Simulation summary

rocksalt YP by SevenNet-0 (machine-learned potential) → bulk modulus B_0 88 GPa
Na3TaSb2O9 (P-3m1) by SevenNet-l3i5 (machine-learned potential) → bulk modulus B_0 171 GPa
TaNbW₂Si₈ (P1̄, No. 2) by PBEsol → bulk modulus B_0 209 GPa
Sr₃CaMg₈ (P3m1, No. 156) by PET-MAD-S 1.6 (machine-learned potential) → bulk modulus B_0 25 GPa
ScInGaN₃ (P3m1, No. 156) by PET-OMat-S (machine-learned potential) → bulk modulus B_0 179 GPa
Ti₃W₃Al₂C₄ (P3̄m1, No. 164) by SevenNet-0 (machine-learned potential) → bulk modulus B_0 176 GPa
InBP₂ (R3m, No. 160) by PET-MAD-S 1.6 (machine-learned potential) → bulk modulus B_0 88 GPa
CaMg₃Te₈ (R3̄, No. 148) by SevenNet-0 (machine-learned potential) → bulk modulus B_0 36 GPa
TiWC (P3m1, No. 156) by PET-MAD-S 1.6 (machine-learned potential) → bulk modulus B_0 242 GPa
Ni₂InBi (Pmn2₁, No. 31) by SevenNet-l3i5 (machine-learned potential) → bulk modulus B_0 98 GPa
GeSn2N4 (R3m) by PET-OMat-S (machine-learned potential) → bulk modulus B_0 167 GPa
Si by PBEsol → bulk modulus B_0 94 GPa; vs experiment: bulk modulus 99 GPa (diamond)
PbGeSe₂ (Pmc2₁, No. 26) by LDA → bulk modulus B_0 43 GPa
In₃Al₂As₄Sb (Cm, No. 8) by PET-OMat-S (machine-learned potential) → bulk modulus B_0 52 GPa
CuAg₃Br₄ (P4̄3m, No. 215) by PBE → bulk modulus B_0 31 GPa
Mo3Ru (Fm-3m) by MACE-MPA-0 (machine-learned potential) → bulk modulus B_0 273 GPa
Ni₃RuAl₄ (Im3̄m, No. 229) by PBEsol → bulk modulus B_0 185 GPa
AgAu4CuSn6 (R3) by PET-OMAD-S (machine-learned potential) → bulk modulus B_0 82 GPa
Ag₃In₂BiO₆ (C2/m, No. 12) by PBE+D3 → bulk modulus B_0 105 GPa
B2 CoAl by PET-OMat-S (machine-learned potential) → bulk modulus B_0 176 GPa; vs experiment: bulk modulus 162 GPa
RuNiSi₄ (P4/mmm, No. 123) by PBE → bulk modulus B_0 157 GPa
Sr₄TeS₃ (Pm3̄m, No. 221) by r2SCAN → bulk modulus B_0 46 GPa
B1 InN by PET-OMAD-S (machine-learned potential) → bulk modulus B_0 172 GPa; vs experiment: bulk modulus 170 GPa (rocksalt)
VMoCo₃Ni (C2, No. 5) by PET-OMat-S (machine-learned potential) → bulk modulus B_0 210 GPa
ScBi₂AlO₆ (R3, No. 146) by MACE-MPA-0+D3(BJ) (machine-learned potential) → bulk modulus B_0 112 GPa
In₂GaAlO₆ (Cm, No. 8) by MACE-MPA-0 (machine-learned potential) → bulk modulus B_0 132 GPa
Ge3CSi4O16 (C2) by MACE-MPA-0 (machine-learned potential) → bulk modulus B_0 28 GPa
Ga2AsSb (Pmc21) by PBE → bulk modulus B_0 51 GPa
ScNbSi₂ (Pmc2₁, No. 26) by PET-OMAD-S (machine-learned potential) → bulk modulus B_0 138 GPa
MgZn₂S₂Se (P3m1, No. 156) by PET-OMAD-S+D3(BJ) (machine-learned potential) → bulk modulus B_0 68 GPa
TiVO4 (Pmc21) by PET-OMat-S (machine-learned potential) → bulk modulus B_0 65 GPa
Hf₂ZrN₄ (Fd3̄m, No. 227) by PET-MAD-S 1.6 (machine-learned potential) → bulk modulus B_0 224 GPa